Simulation summary

compound	symmetry	case	experimental value	functional	remark	result
Mg₅PdIn₂	I4/mmm	+0.5% equibiaxial strain in (001)	-	mBEEF	doubtful	density of states within about 0.2 eV of the Fermi energy 0.316 states/eV per atom
ScCu₃O₆	Cmmm	uniaxial strain ∥ [010]: -1.5%	-	DFT (PBEsol)	-	density of states within about 0.2 eV of the Fermi energy 0.678 states/eV per atom; strain energy 1.786 meV per atom; uniaxial stress σ (positive in tension) -3.565 GPa
RuPd₄PtSi₃	Amm2	-	-	optB86b-vdW	-	density of states within about 0.2 eV of the Fermi energy 0.400 states/eV per atom
TiV₂Ga₃	Cmmm	-	-	HSE06 hybrid DFT	-	density of states within about 0.2 eV of the Fermi energy 0.307 states/eV per atom; shear modulus (VRH average) 88.34 GPa; VRH-averaged elastic modulus E 221.6 GPa; νH 0.254; longitudinal sound velocity vl (polycrystalline) 6.202 km s⁻¹; transverse acoustic velocity vT in polycrystalline form 3.562 km s⁻¹
TaPtNi2Al4	R3m	-	-	HSE06 hybrid DFT	-	density of states within about 0.2 eV of the Fermi energy 0.217 states/eV per atom
Sc₃Ni₂Ag	P4/mmm	+2.4% equibiaxial strain in (100)	-	OFR2	-	density of states within about 0.2 eV of the Fermi energy 0.743 states/eV per atom
UPt	Cmcm	+2.4% biaxial strain in the (001) plane	-	TM	-	density of states within about 0.2 eV of the Fermi energy 1.946 states/eV per atom; avg. Fermi velocity vF 1.650 10⁵ m/s; spin polarization ratio near the Fermi energy 39.97 %
YPd₆Sb	P4/mmm	-	-	optB88-vdW	-	density of states within about 0.2 eV of the Fermi energy 0.452 states/eV per atom
orthorhombic NiSi	Pnma	[001]–[100] shear strain: +5.4%	-	OFR2	-	density of states within about 0.2 eV of the Fermi energy 0.276 states/eV per atom; strain energy 15.59 meV per atom; shear stress τ 7.719 GPa
Pt₅LiAg₂	I4/mmm	-3% equibiaxial strain in (001)	-	r2SCAN meta-GGA	-	density of states within about 0.2 eV of the Fermi energy 0.600 states/eV per atom; strain energy 25.19 meV per atom; mean biaxial stress (tension positive) -9.273 GPa
La2DyAg	I4/mmm	-	-	DFT (PBEsol)	-	density of states within about 0.2 eV of the Fermi energy 2.960 states/eV per atom; spin polarization ratio near the Fermi energy -56.02 %; max. atomic spin moment ms 4.673 μB
Zr₅MoCu₂	I4/mmm	in the unit cell of Ti₅MoCu₂	-	OFR2	-	density of states within about 0.2 eV of the Fermi energy 0.900 states/eV per atom
TiNb₃W₃Al	R3	uniaxial strain ∥ [112̄0]: +1.5%	-	r2SCAN+D3(BJ)	-	density of states within about 0.2 eV of the Fermi energy 0.558 states/eV per atom
Ti₄WCu₃	P4/mmm	-4.5% equibiaxial strain in (100)	-	DFT-LDA	-	density of states within about 0.2 eV of the Fermi energy 1.417 states/eV per atom; max. atomic spin moment ms 0.000 μB
CaMnAlIn₂	P4/mmm	-	-	PBEsol+SOC	not the ground state; doubtful	density of states within about 0.2 eV of the Fermi energy 0.384 states/eV per atom
Hf₆NiGa₂	P6̄2m	uniaxial strain ∥ [0001]: -1.5%, transverse dimensions constant	-	DFT (PBEsol)	-	density of states within about 0.2 eV of the Fermi energy 1.004 states/eV per atom; uniaxial stress σ (positive in tension) -3.258 GPa
CrV₃C₂N₂	P6̄m2	-	-	r2SCAN meta-GGA	-	density of states within about 0.2 eV of the Fermi energy 0.497 states/eV per atom; spin polarization ratio near the Fermi energy 19.97 %; max. atomic spin moment ms 0.927 μB
Ti₇Bi	I4/mmm	+3% equibiaxial strain in (110)	-	r2SCAN meta-GGA	-	density of states within about 0.2 eV of the Fermi energy 1.118 states/eV per atom; strain energy 21.73 meV per atom; mean biaxial stress (tension positive) 6.664 GPa
Au₂InSn₄	R3̄m	-	-	HSE03+SOC	doubtful	density of states within about 0.2 eV of the Fermi energy 0.392 states/eV per atom
Sc₅Co₄Ga	P4/mmm	uniaxial strain ∥ [100]: +2.4%	-	DFT-LDA	-	density of states within about 0.2 eV of the Fermi energy 0.568 states/eV per atom; max. atomic spin moment ms 0.001 μB
YbAu₂	Fd3̄m	-	-	HSE06 hybrid DFT	-	density of states within about 0.2 eV of the Fermi energy 0.493 states/eV per atom
ScSb	P4/mmm	-	-	HSE06 hybrid DFT	doubtful: it relaxed to a cell whose proportions differ from the given one's by over 8%	density of states within about 0.2 eV of the Fermi energy 0.617 states/eV per atom; avg. Fermi velocity vF 3.826 10⁵ m/s
La₂Ni₃MnGa₄	P4̄m2	-	-	HSE06 hybrid DFT	-	density of states within about 0.2 eV of the Fermi energy 0.546 states/eV per atom; spin polarization ratio near the Fermi energy 6.52 %; max. atomic spin moment ms 4.273 μB
Nb₄VRh₅	P4/mmm	+0.75% equibiaxial strain in (001)	-	r2SCAN meta-GGA	-	density of states within about 0.2 eV of the Fermi energy 0.886 states/eV per atom; mean biaxial stress (tension positive) 2.596 GPa
NpS	Fm-3m	+0.8% biaxial strain in the (001) plane	unstrained NpS (NaCl type, Fm-3m): ordered moment 0.9 μB (for Np)	HSE06 hybrid DFT	doubtful: the cells may be in different spin or electronic states, so their differences needn't come from the stated change	density of states within about 0.2 eV of the Fermi energy 0.897 states/eV per atom; spin polarization ratio near the Fermi energy 65.28 %; max. atomic spin moment ms 3.745 μB; strain energy -38.67 meV per atom; mean biaxial stress (tension positive) 0.436 GPa
ReSnS₂Se₂	P3̄m1	-	-	DFT-LDA	-	density of states within about 0.2 eV of the Fermi energy 0.733 states/eV per atom; spin polarization ratio near the Fermi energy 24.39 %; max. atomic spin moment ms 0.486 μB
Au3InBi	P3m1	+3% biaxial strain in the (0001) plane, other dimensions held	-	WC	-	density of states within about 0.2 eV of the Fermi energy 0.382 states/eV per atom; mean biaxial stress (tension positive) 5.145 GPa
NiAs-type TiS	-	-	-	DFT (PBEsol)	-	density of states within about 0.2 eV of the Fermi energy 0.571 states/eV per atom; avg. Fermi velocity vF 2.772 10⁵ m/s; shear modulus (VRH average) 105.1 GPa; VRH-averaged elastic modulus E 257.2 GPa; elastic constant C11 226.5 GPa; elastic constant C12 98.26 GPa
TaWIr₆	P6̄m2	-1% equibiaxial strain in (0001)	-	BEEF-vdW	-	density of states within about 0.2 eV of the Fermi energy 0.510 states/eV per atom; strain energy 6.712 meV per atom; mean biaxial stress (tension positive) -7.004 GPa
UCu₂Si₂	P4/nmm	+3% equibiaxial strain in (100)	unstrained UCu2Si2 (I4/mmm): ordered moment 2 μB (for U, neutron powder diffraction)	HSE06 hybrid DFT	-	density of states within about 0.2 eV of the Fermi energy 0.218 states/eV per atom; spin polarization ratio near the Fermi energy 15.42 %; max. atomic spin moment ms 2.032 μB
NaPdTl₂F₆	I4/mmm	-	-	DFT (PBEsol)	-	density of states within about 0.2 eV of the Fermi energy 0.498 states/eV per atom
CdCoO₂	P4/nmm	-	-	SOGGA	not the ground state	density of states within about 0.2 eV of the Fermi energy 0.771 states/eV per atom; spin polarization ratio near the Fermi energy -94.24 %; max. atomic spin moment ms 2.589 μB